{"compound": "HgFeRh4Al2", "space_group": "P4/mmm", "method": "HSE06", "computed bandgap [eV]": 0.00}
{"compound": "Ni2AuZn", "space_group": "P4/mmm", "system": "under 2.5 GPa", "method": "r²SCAN", "computed bandgap [eV]": 0.00}
{"compound": "Fe2PdNi5", "space_group": "Pbam", "method": "PBEsol+DMFT", "long-time d-shell moment in the paramagnet (maximum over sites) [μB]": 2.614, "maximum short-time (τ = 0) d-shell moment [μB]": 2.807}
{"compound": "Sc2OsPd", "space_group": "P4/mmm", "system": "on the lattice of Sc2OsNi", "method": "r²SCAN", "mean nearest-neighbour distance [angstrom]": 2.737, "⟨d_NN⟩ (Pd site, 14-fold coordination) [angstrom]": 2.955}
{"compound": "SnPt3S8", "space_group": "C2/m", "system": "+2.4% biaxial strain in the (100) plane, other dimensions held", "method": "HSE06", "computed bandgap [eV]": 1.43}
{"compound": "MgZn3O4", "space_group": "Pmc21", "system": "[010], [001] shear strain component = +1.5%", "method": "HSE06", "computed bandgap [eV]": 3.02, "experiment": "MgZn3O4 (alloy, P63mc): band gap = 3.83 eV (film, optical absorption)"}
{"compound": "Sr2Ge3O8", "space_group": "C2/m", "method": "r²SCAN", "remark": "doubtful", "m_h* (harmonic average over directions) [m0]": 2.806}
{"compound": "Mo2InGaO8", "space_group": "Imm2", "system": "[001], [010] shear strain component = +3%", "method": "PBEsol+DMFT", "long-time d-shell moment in the paramagnet (maximum over sites) [μB]": 1.382, "maximum short-time (τ = 0) d-shell moment [μB]": 1.964}